| Crystal | Symmetry | System | Theory | Remark | Result | measured |
|---|---|---|---|---|---|---|
| Ga2AlAs3 | Cm | neutral vacancy on the As sublattice (V(As)) (next to 1 Al and 3 Ga), 30-atom cell, from the pure elements | PET-OMAD-S (machine-learned potential) | - | formation energy 3.07 eV | - |
| Li3Bi | - | thin (0001)-oriented layer, about 8 Å thick | HSE03 | - | ionization energy 3.30 eV | - |
| WMoS3Se | P3m1 | Bi dopant on a S site (Bi(S)) (site 2 of 3), 8.33% Bi | r²SCAN+rVV10 | - | theoretical widest gap near the Fermi level 0.579 eV; theoretical gap between filled and empty levels 0.000 eV | - |
| zincblende BN (110) | - | 6.4 Å film | HSE06@PBE | - | theoretical band gap 3.73 eV | bulk BN (zinc blende, F-43m): band gap = 6.2 eV (soft x-ray emission spectroscopy) |
| Na5Cl4Br | R-3m | neutral H interstitial, 30-atom cell | hybrid DFT (HSE06) | - | theoretical widest gap near the Fermi level 3.118 eV; theoretical gap between filled and empty levels 3.118 eV; net spin moment of the cell 1 μB; largest spin moment on one atom 0.333 μB | - |
| V2N3 | P-3m1 | Mn dopant on a vanadium site (Mn(V)), 1 in 14 | DFT-PBEsol | doubtful | substitution energy 1.47 eV | - |
| AgAl (0001) | R-3m | 9.0 Å film | EAM (force field) | - | surface energy 0.81 J/m2 | - |
| ScZr3Si4 (100) | Imm2 | 7.6 Å film | DFT-PBE | - | work function 3.95 eV | - |
| SnPb5S4Se2 | Cmmm | - | DFT-PBE | - | theoretical band gap 0.00 eV | - |
| WRuO4 | Cmmm | N dopant on an O site (N(O)) (next to 2 Ru and 1 W), under -2% of biaxial strain in the (010) plane ({110} on the underlying tetragonal axes), 12.5% N | DFT-PBE | - | lattice constant a 6.681 Å; lattice constant b 6.961 Å; lattice constant c 2.774 Å; mean distance from the doped site to its 3 nearest neighbours 1.902 Å; change in volume per atom -0.033 % | - |
| ZrVS4 | P-6m2 | P dopant on a S site (P(S)) (next to 3 Zr), under +1% of biaxial strain in the (0001) plane, 1 in 16 | PBE+D3(BJ) | - | substitution energy 2.50 eV | - |
| LiGaS2 | Pna21 | neutral S vacancy (site 2 of 2), 32-atom cell, from the pure elements | DFT (LDA) | doubtful: it includes the strain energy of another functional's geometry | formation energy 3.07 eV | - |